{"formula": "wurtzite zinc selenide", "measured": "ZnSe (zinc blende, F-43m): highest zone-centre phonon = 205 cm⁻¹ (powder, 300 K, Raman scattering)", "xc": "r²SCAN", "remark": "without LO-TO splitting", "maximum zone-center phonon frequency (no LO-TO splitting) [cm^-1]": 213}
{"formula": "Na2Zn3As2Te", "sg": "P63mc, #186", "xc": "r²SCAN with spin-orbit coupling", "valence-band-edge spin splitting calculated with r²SCAN [meV]": 0.000, "Rashba spin-orbit coupling strength at the top of the valence band in r2SCAN [eV Å]": 0.00, "r²SCAN spin-splitting energy ΔE at the CBM [meV]": 0.000, "αR (CBM, r2SCAN) [eV Å]": 0.00, "valley splitting at the valence band maximum (r2SCAN) [meV]": 0.000}
{"formula": "Zn5Ga", "sg": "Cmmm", "xc": "r²SCAN", "cell volume per atom [Å3/atom]": 15}
{"formula": "K2PtAs2", "sg": "Cmcm, #63", "xc": "r²SCAN+rVV10", "E_form [eV/atom]": -0.6}
{"formula": "TlPm2I2", "sg": "R-3m, #166", "xc": "rev-vdW-DF2", "E_form [eV/atom]": -1.0}
{"formula": "BaHg4In2Ge2", "sg": "P4/mmm, #123", "case": "wavelength: 532, thickness: 10", "xc": "PBEsol, from the optical spectrum", "ħω_p (Drude) [eV]": 5.18}
{"formula": "Ga2Se2S", "sg": "Cc, #9", "xc": "r²SCAN+rVV10", "mass per unit volume [g/cm³]": 4.62, "signed distance to the hull of all other phases (positive above) [meV/atom]": 2, "crystal binding energy relative to isolated atoms [eV/atom]": 3.64}
{"formula": "CaPt2Al2", "sg": "P4/nmm, #129", "xc": "r²SCAN+rVV10, for the best-conducting or the mean polarisation", "remark": "above a zero of ε1 at 7.44 eV that is too damped to count", "lowest plasmon energy for the most conductive or the average polarisation [eV]": 14.44}
{"formula": "Lu5Ir2", "sg": "C2/c, #15", "xc": "r²SCAN+rVV10, from the Fermi surface", "average unscreened plasma frequency [eV]": 1.80}
{"formula": "Na2LiSb", "sg": "P63/mmc, #194", "xc": "DD-r²SCANH with spin-orbit coupling", "excess of the smallest direct bandgap over the fundamental bandgap at the DD-r2SCANH level [eV]": 0.00}
{"formula": "Y4Pt3Si", "sg": "Pmn21", "xc": "r²SCAN, from the Fermi surface", "average unscreened plasma frequency [eV]": 1.47}
{"formula": "LiMgIn2", "sg": "P4/mmm", "case": "wavelength: 225, thickness: 10", "xc": "r²SCAN", "b* color value (+ yellow, − blue)": -4, "C* value in CIELAB colour space": 8, "solar absorptance αs (flat surface) [%]": 19, "daylight transmittance at a film thickness of 10 nm [%]": 29, "photon-energy span of the hyperbolic band [eV]": 0.00, "polarization-dependent reflectance difference (225 nm) [points]": 3}
{"formula": "CsCu2ICl2", "sg": "P21/m, #11", "xc": "HSE06", "calculated band gap [eV]": 3.6}
{"formula": "Mg(BF4)F", "sg": "C2/c, #15", "xc": "r²SCAN+rVV10", "net spin moment [μB per atom]": 0.0}
{"formula": "LiBi2Sb", "sg": "P4/mmm, #123", "xc": "r²SCAN+rVV10", "mass per unit volume [g/cm³]": 8.24, "signed distance to the hull of all other phases (positive above) [meV/atom]": 120, "crystal binding energy relative to isolated atoms [eV/atom]": 2.51, "electronic DOS g(EF) [per eV per atom]": 0.42}
{"formula": "RbSb3O4I2", "sg": "P1, #1", "xc": "r²SCAN", "calculated band gap [eV]": 2.7}
{"formula": "InGa2BO6", "sg": "Pnma, #62", "xc": "r²SCAN", "mass per unit volume [g/cm³]": 6.02, "signed distance to the hull of all other phases (positive above) [meV/atom]": 58, "crystal binding energy relative to isolated atoms [eV/atom]": 5.26}
{"formula": "CuI5Br4", "sg": "I-4, #82", "xc": "r²SCAN+rVV10", "net spin moment [μB per atom]": 0.0}
{"formula": "Cs7AuC58", "sg": "P2/m, #10", "xc": "PBEsol", "net spin moment [μB per atom]": 0.0}
{"formula": "LuAgSe2", "sg": "P212121", "xc": "r²SCAN+rVV10", "net spin moment [μB per atom]": 0.0}
{"formula": "elpasolite K2NaScF6", "sg": "Fm-3m, #225", "xc": "r²SCAN", "high-frequency dielectric constant": 2.05}
{"formula": "hcp TcH", "case": "element: Tc", "xc": "PET-MAD, harmonic (on a structure that the potential relaxed and DFT didn't)", "frequency of the softest zone-centre optic mode with a machine-learning interatomic potential (negative when imaginary) [cm^-1]": 174, "highest Γ-point phonon frequency without LO-TO splitting (machine-learning potential) [cm^-1]": 1066, "lowest phonon frequency at cell-doubling wavevectors from a machine-learning potential (negative if imaginary) [cm^-1]": 133, "wavenumber of the largest imaginary mode from a machine-learned force field (written as negative, 0 if absent) [cm^-1]": 0, "highest phonon wavenumber calculated with a machine-learning force field [cm^-1]": 1066, "average phonon frequency from a machine-learning interatomic potential [cm^-1]": 483}
{"formula": "ordered Mg0.5Zn0.5O", "sg": "Pmc21, #26", "xc": "a calculation of effective masses (r²SCAN on HSE06's structure, without spin-orbit coupling)", "average effective mass of holes [m₀]": 2.86, "electron effective mass for density of states calculations [m₀]": 0.30, "effective electron mass mn* in the direction of lowest mass [m₀]": 0.30, "electron effective mass in the heaviest direction [m₀]": 0.32, "vertical energy gap from the conduction band edge to the next band up [eV]": 4.09, "valence-band DOS effective mass [m₀]": 5.94}
{"formula": "ZrSnS4", "sg": "P2/m", "xc": "r²SCAN+rVV10", "mass per unit volume [g/cm³]": 4.05, "signed distance to the hull of all other phases (positive above) [meV/atom]": 66, "crystal binding energy relative to isolated atoms [eV/atom]": 4.72}